Computed values

Calculations on CoP3 skutterudite with r2SCAN meta-GGA yield a volume of 14.2 Å³ per atom. As measured, it has a volume of 14.33 Å³/atom (diffraction). Calculations on the point defect Si_N in MgCN2 in No. 166 with r2SCAN with HSE06 band edges (remark: further charges may be stable) yield a unpaired electrons (charge +3) of 0.00, a unpaired electrons (charge +1) of 0.00, a unpaired electrons (charge 0) of 1 and a unpaired electrons (charge -1) of 0.00. Calculations on the point defect As_Ge in Sc2GeSe4 in No. 227 (in the growth that favours it most) with r2SCAN+rVV10 with HSE06 band edges (remark: further charges may be stable) yield a formation energy with Fermi level in mid gap of 0.43 eV. Calculations on filled skutterudite TbFe4P12(211) surface (P-terminated, with TbFe2 beneath) with r2SCAN meta-GGA yield a work function of 4.07 eV. With r2SCAN+rVV10, we obtain for the (101) surface of In2GeSe in I-42d (ending in half a plane of In over Se) an outer atoms move out from slab middle (In) of -0.53 Å. Calculations on Br on S's site in BiRhS in P213 (in the growth that favours it most) with r2SCAN with HSE06 band edges (remark: further charges may be stable) yield a formation energy with Fermi level at valence band top (charge +1) of 0.36 eV and a formation energy with Fermi level at valence band top (charge 0) of 1.29 eV. With r2SCAN with HSE06 band edges, we obtain for Si on Ga's site in InGaN2 in Pmc21 (in equilibrium with the phases into which the crystal would decompose) a formation energy with Fermi level at valence band top (charge +1) of -1.62 eV and a formation energy with Fermi level at valence band top (charge 0) of -0.04 eV. Calculations on beta-ZnMoO4(010) surface (terminated by 2 O, with Zn beneath, from the bulk band edges) with r2SCAN meta-GGA yield an ionization energy of 7.30 eV. Calculations on Mn as a dilute alloying solute in FeIr3 in No. 221 with r2SCAN meta-GGA (remark: it replaces Fe; with a chemical potential of -0.37 eV for the replaced atom) yield a heat of solution from its element of -1.00 eV. Calculations on the (100) surface of Y3Ir in Pnma (ending in 2 Y over Ir) with r2SCAN meta-GGA yield a tensile surface stress averaged over directions of 1.2 N/m. With r2SCAN meta-GGA, we obtain for the (010) surface of V6Si5 in Ibam (ending in half a plane of Si over VSi) a tensile surface stress averaged over directions of 3.2 N/m. Calculations on Ca2FeO3Cl(100) surface in No. 129 (Ca2FeO3Cl-terminated, with Ca2FeO3Cl beneath, from the bulk band edges) with HSE06 hybrid DFT yield an ionization energy of 5.64 eV.